Simulation summary

crystal	symmetry	system	measured	functional	remark	result
tetragonal ordered Ge$_{0.75}$Si$_{0.25}$	P$\bar{4}$m2	-1% axial strain in the [001] direction	-	PBE	-	E$_{strain}$ 0.694 meV atom⁻¹; stress along the uniaxial loading direction (positive for tension) -0.946 GPa
rhombohedral PbGeSTe	R3m	-	-	r2SCAN	without LO-TO splitting	maximum zone-center phonon frequency (no LO-TO splitting) 201 cm^-1
TiSSe	-	isolated sheet	-	PBEsol	-	work function 5.45 eV
anti-CdI2-type Ta$_{2}$C	-	(0001) in-plane biaxial strain of +1.2%	-	LDA	-	electronic density of states at the Fermi level N(E$_{F}$) 0.227 states/eV per atom; Fermi velocity averaged over the Fermi surface 4.165 10⁵ m/s; E$_{strain}$ 7.133 meV atom⁻¹; average in-plane stress (σ$_{xx}$ + σ$_{yy}$)/2 (tensile > 0) 7.049 GPa
trigonal ordered W$_{0.5}$Mo$_{0.5}$STe	P3m1	-	-	rVV10	-	a 3.402 Å; unit-cell parameter c 13.40 Å; mass density 7.405 g/cm3; average nearest-neighbour interatomic distance 2.560 Å
LiOH	P4/nmm	+2% biaxial strain in the (001) plane	unstrained LiOH (tetragonal, P4/nmm): a = 3.55, c = 4.35 Å	PBE+D3(BJ)	doubtful	unit-cell parameter c 3.961 Å; smallest first-neighbour distance of hydrogen 0.970 Å; distance from hydrogen to the furthest atom in its first coordination sphere 0.970 Å
trigonal Se	-	+0.8% axial strain in the [11$\bar{2}$0] direction	unstrained Se (gray, helical chains, P3121): band gap 1.84 eV	PBE+D4	-	theoretical VBM–CBM gap 0.46 eV
trigonal ordered GaTe$_{0.25}$Se$_{0.5}$S$_{0.25}$	P3m1	-	-	r2SCAN+D4	-	atomic volume 25.3 Å³/atom
GaAlAsSb	Pmm2	+2% uniaxial strain along [100], other dimensions held	-	PBE	-	average nearest-neighbour interatomic distance 2.579 Å; smallest first-neighbour distance of aluminum 2.549 Å; distance from aluminum to the furthest atom in its first coordination sphere 2.664 Å
Li2NbBiO6	R3	-0.5% biaxial strain in the (0001) plane	-	HSE06@PBE	-	theoretical minimum vertical band gap 3.047 eV
trigonal Al$_{2}$Mo$_{3}$Ti$_{3}$C$_{4}$	P3m1	under an applied pressure of 2.5 GPa	-	PET-OMat-S (machine-learned potential)	-	atomic volume 12.4 Å³/atom
tetragonal CuSnO$_{2}$	P4mm	-	-	rVV10	-	bulk modulus 40 GPa
CoAl3	P4/mmm	+2.4% uniaxial strain along [100]	-	EAM (force field)	-	E$_{strain}$ 2.682 meV atom⁻¹; stress along the uniaxial loading direction (positive for tension) 2.292 GPa
orthorhombic SiAsCl	Ima2	-	-	GW (G₀W₀@PBE)	-	theoretical VBM–CBM gap 2.05 eV
orthorhombic Pb$_{3}$F$_{5}$I	Cmc2$_{1}$	+2.4% shear deformation between [010] and [100]	-	r2SCAN	doubtful	electron band mass 0.91 m₀
tetragonal AlTc$_{2}$	I4/mmm	-	density 8.895 g/cm³ (X-ray), a = 2.977, c = 9.476 Å (MoSi2 type)	PBEsol	-	mass density 8.966 g/cm3; average nearest-neighbour interatomic distance 2.600 Å; a 2.952 Å; unit-cell parameter c 9.470 Å; ⟨d⟩ from the Tc site to its 14 NNs 2.787 Å
trigonal CoFe$_{2}$MnGe$_{2}$	P3m1	-	-	PBEsol	-	a 3.994 Å; unit-cell parameter c 4.951 Å; mass density 9.002 g/cm3; average nearest-neighbour interatomic distance 2.417 Å
tistarite (Ti$_{2}$O$_{3}$)	-	+0.5% axial strain in the [11$\bar{2}$0] direction	unstrained Ti2O3 (R-3c): a = 5.148, c = 13.636 Å (298 K); unstrained Ti2O3 (corundum, R-3c): density 4486 kg/m³ (calculated density)	PBE	-	a 5.104 Å; mass density 4.524 g/cm3; average nearest-neighbour interatomic distance 2.022 Å
trigonal BiSnCuAu	P3m1	-	-	r2SCAN	-	heat of formation -0.01 eV per atom
HfSe$_{3}$	-	isolated sheet	-	PBE	-	electron affinity χ 4.93 eV
Ru2GaP	P21	-3% uniaxial strain along [001], other dimensions held	-	MACE-MPA-0 (machine-learned potential)	-	E$_{strain}$ 10.37 meV atom⁻¹; stress along the uniaxial loading direction (positive for tension) -8.449 GPa
tetragonal BiOCl	-	+1% axial strain in the [001] direction	unstrained BiOCl (P4/nmm): smallest direct gap 3.5 eV (298 K, optical absorption)	HSE06@PBE	-	theoretical minimum vertical band gap 4.139 eV
Na2NbOsO6	R-3	-	-	MACE-MPA-0 (machine-learned potential)	-	heat of formation -1.98 eV per atom
monoclinic ordered Ta$_{0.5}$Nb$_{0.5}$O$_{2}$	P2$_{1}$/c	-	-	r2SCAN	-	a 5.729 Å; b-axis lattice constant 4.953 Å; unit-cell parameter c 5.727 Å; mass density 7.938 g/cm3; average nearest-neighbour interatomic distance 2.003 Å; conventional-cell β 119.6 °
tetragonal HfSiO$_{4}$	P$\bar{4}$2$_{1}$m	-	HfSiO4 (amorphous): band gap 6.0 eV	r2SCANh	-	theoretical VBM–CBM gap 4.64 eV
trigonal ordered SnS$_{1.5}$Se$_{0.5}$	P3m1	-	-	r2SCAN+D3(BJ)	-	atomic volume 23.7 Å³/atom
TiSi2O6	C2	-	-	GLLB-SC	-	theoretical minimum vertical band gap 6.736 eV
NaLiFe4O6	P-3m1	-	-	PBE	-	magnetic moment per atom 1.50 μB/atom
Ge2Ga2O5	P-3m1	-	-	r2SCAN	doubtful: it includes the strain energy of another functional's geometry	heat of formation -1.25 eV per atom
SnWO5	Pmn21	-1.5% biaxial strain in the (010) plane	-	r2SCAN	-	distance from tin to the furthest atom in its first coordination sphere 2.034 Å; out-of-plane strain ε$_{⊥}$ for the (010) orientation 0.567 %
WSeTe	P-6m2	-1.5% biaxial strain in the (0001) plane	-	rev-vdW-DF2	-	theoretical VBM–CBM gap 0.69 eV
tetragonal TaAlSr$_{2}$O$_{6}$	P4/mmm	+1.5% (110) biaxial strain, out-of-plane dimension fixed	-	r2SCAN	doubtful	electron band mass 0.44 m₀